Calculated properties

1. Ba2 O6 Os1 Rh1 [R-3]: DFT (r2SCAN) density of states within about 0.4 eV of the Fermi energy 0.187 states/eV per atom, electron spin polarization in an energy window around EF 55.12 %, largest local magnetic moment (spin contribution) 1.866 μB
2. Pd1 Sb1 Zr1 [Pnma]: PET-OMAD-S (machine-learned potential) average volume per atom 19.2 Å3/atom; vs experiment: volume 19.17 Å³/atom (diffraction)